Calculated properties

Crystal	Space group	Theory	Volume [Å³/atom]	experiment
yttrium thorium nitride Y5ThN4	C2/m	r²SCAN	19	-
Pd2Se3	Pmmn	vdW-DF3-opt2	24	-
Gd4PbSb2	I-42d	r2SCAN+rVV10	29	-
Mg32SnC15	Im-3m	HSE06	14	-
aluminum germanide Al6Ge5	R-3c	r2SCANh	20	-
platinum boride Pt3B	P6/mmm	r²SCAN	18	-
Nb-Au compound Nb4Au	I4/m	r²SCAN	18	-
Nb3SiTe6	Pnma	r2SCAN+rVV10	26	volume 25.47 Å³/atom (diffraction)